DFT results

tetragonal magnesium oxide (#136), +2% [001] uniaxial strain
functional: LAK
calculated E_g^dir: 4.209 eV
lab value: unstrained MgO (rock-salt, Fm-3m): band gap = 7.8 eV (approximate)

In6P5As (R3)
functional: GFN1-xTB (tight binding)
lowest q = 0 optical phonon frequency ν_opt (minus sign if imaginary): 40.95 cm⁻¹

orthorhombic CoNiSi₂ (#26)
functional: PBEsol
cell length a: 3.107 Å
length of lattice vector b: 5.750 Å
c lattice constant: 5.190 Å
density ρ: 6.224 g cm⁻³
average nearest-neighbour interatomic distance: 2.256 Å

hexagonal titanium orthosilicate (#187), +2% [11̄00] uniaxial strain
functional: LDA
remark: without LO-TO splitting
ω_max(Γ): 1203 cm⁻¹

orthorhombic Ba₃Al₂Si₂ (#71), -1% biaxial strain parallel to (001)
functional: r2SCAN
cell length a: 4.263 Å
length of lattice vector b: 5.090 Å
c lattice constant: 20.09 Å
density ρ: 3.978 g cm⁻³
average nearest-neighbour interatomic distance: 2.950 Å
shortest Al nearest-neighbour distance: 2.531 Å
lab value: Ba3Al2Si2 (Immm): a = 4.204, b = 5.081, c = 19.57 Å (diffraction, on the paper's own axes)

zinc-blende manganese mononitride, -2% biaxial strain parallel to (110)
functional: PBEsol
⟨v_F⟩: 1.416 10⁵ m/s
E_strain: 4.125 meV atom⁻¹
⟨σ_∥⟩ (tension positive): -4.054 GPa

rhombohedral bismuth(III) sulfide (#166)
functional: LDA
atomic volume: 24 Å^3/atom
lab value: Bi2S3 (Pnma): volume = 25.35 Å³/atom (diffraction)

trigonal VCo₂ (#164)
functional: PBEsol
density of states at the Fermi level: 1.363 states/eV per atom
⟨v_F⟩: 2.655 10⁵ m/s
spin polarisation near the Fermi level: -23.31 %
max. atomic spin moment m_s: 0.808 Bohr magnetons

10H-zinc sulphide, +1.2% [0001] uniaxial strain
functional: LDA
calculated E_gap: 2.0 eV
lab value: unstrained ZnS (zinc blende, F-43m): band gap = 3.68 eV (direct, bulk)

orthorhombic HfZr₂VN₄ (#25), +1.2% [010] uniaxial strain
functional: PBE
atomic volume: 11 Å^3/atom

tetragonal barium aluminum tantalate (#123)
functional: r2SCAN
remark: doubtful: it includes the strain energy of another functional's geometry
E_form: -3.2 eV/atom

trigonal Ta₃RuS₇Se (#156)
functional: PBE
D(E) averaged from about 0.4 eV below to about 0.4 eV above E_F: 0.619 states/eV per atom

trigonal ordered In₀.₇₅Ga₀.₂₅Se (#156), -1% [0001] uniaxial strain
functional: PBE+D3
remark: doubtful: the gap is so narrow that the bands may be inverted
electron effective mass: 0.06 mₑ

cubic RuCoCu₂ (#225)
functional: SevenNet-l3i5 (machine-learned potential)
stiffness matrix element C11: 195.3 GPa
stiffness matrix element C12: 208.3 GPa
stiffness matrix element C44: 117.8 GPa

orthorhombic GeHf₂O₆ (#21), +2% biaxial strain parallel to (100)
functional: CHGNet 0.3.0 (machine-learned potential)
E_strain: 2.602 meV atom⁻¹
⟨σ_∥⟩ (tension positive): 0.942 GPa

orthorhombic W₂MoSi₆ (#21), -3% biaxial strain parallel to (010)
functional: PBE
atomic volume: 13 Å^3/atom

Ga2AlPSb2 (P3m1), +2.25% biaxial strain in the (0001) plane
functional: r2SCAN+rVV10
D(E) averaged from about 0.2 eV below to about 0.2 eV above E_F: 0.039 states/eV per atom

rhombohedral ordered Sc₀.₅Ga₀.₅N (#166)
functional: LAK
calculated E_gap: 2.1 eV

LaScAl2O6 (Fm-3m)
functional: TPSS
calculated E_gap: 1.9 eV

tetragonal Tl₃BrI₂ (#123)
functional: PBEsol
density ρ: 7.805 g cm⁻³
average nearest-neighbour interatomic distance: 3.500 Å
cell length a: 4.070 Å
c lattice constant: 12.16 Å
average first-shell bond length around the Tl site: 3.694 Å

cubic W₆PtCo (#200)
functional: PET-OMat-S (machine-learned potential)
bulk modulus K: 283 GPa

WMoO6 (P21/m), +3% uniaxial strain along [001]
functional: PBE
maximum distance from O to its first-shell neighbors: 1.916 Å
average lateral strain: -0.520 %

L12 NbRu₃ (#221), -0.8% biaxial strain parallel to (001)
functional: PBE+D3(BJ)
calculated E_gap: 0.0 eV
lab value: unstrained NbRu3 (phase not stated): band gap = 0 eV (a metal, no gap)

NbSeI₂, 2D slab, biaxial strain ε_∥ = -2.4%
functional: PBEsol
conduction band minimum below the vacuum level: 4.8 eV